Calculations on MgCd2SSe2 (Imm2, orthorhombic) (-1.2% equibiaxial strain in (001)) with LDA (remark: doubtful) yield a lowest optical-branch frequency at the BZ center (negative for an imaginary mode) of 41.86 cm⁻¹.
With PET-OMAD-S (machine-learned potential), we obtain for the indium gallium oxide InGa3O6 (R3, rhombohedral) a mean atomic volume of 10.4 A^3/atom.
Calculations on WMoGe2Si2 (Amm2, orthorhombic) with PBEsol yield a mean density of states in a window of roughly ±0.2 eV centred on EF of 0.157 states/eV per atom.
With PBE, we obtain for cubic spinel ZnIn2O4 a calculated E_gap of 1.16 eV.
Calculations on MgSiP2 (Pna21, orthorhombic) with PBE+D3(BJ) yield a mean atomic volume of 20.8 A^3/atom. In the lab, MgSiP2 (I-42d) shows a volume of 20.65 Å³/atom (diffraction).
With WC, we obtain for the hafnium zirconium oxide HfZrO4 (Cmmm, orthorhombic) a calculated minimum vertical band gap of 3.622 eV.
Calculations on the Mn-Fe-Ni compound MnFeNi6 (Fm-3m, cubic) (-2.25% equibiaxial strain in (001)) with MEAM (force field) yield a mean atomic volume of 11.1 A^3/atom.
Calculations on the Fe-Co compound Fe3Co2 (Fmmm, orthorhombic) (+2% equibiaxial strain in (100)) with PBEsol yield a longest Fe–neighbour distance in the first coordination sphere of 2.447 Å and a strain along the (100) plane normal of -2.338 %.
With PBE, we obtain for antifluorite Ir2P a formation energy per atom of -0.38 eV atom⁻¹.
With PBE, we obtain for a sheet of V2SSe3 (in the W2SSe3 lattice) a net magnetic moment μ of 0.31 Bohr magnetons per atom.
With r²SCAN, we obtain for MgO (F-43m) a calculated density of 2.827 g/cm³, a ⟨dNN⟩ of 1.974 Å, an a of 4.558 Å and a smallest separation between any magnesium atom and another atom of 1.974 Å. In experiments on MgO (Fm-3m), the density is 3.58 g/cm³ (Irtran 5).
Calculations on the Ir-In compound Ir3In (Pm-3m, cubic) with AM05 yield a mean atomic volume of 15.2 A^3/atom.